Sr5(AsO4)3Cl (P63/m): calculated and measured properties

Volume
- calculated, DFT-r2SCAN: 15.68 Å³/atom
- measured: 15.61 Å³/atom (298 K, diffraction)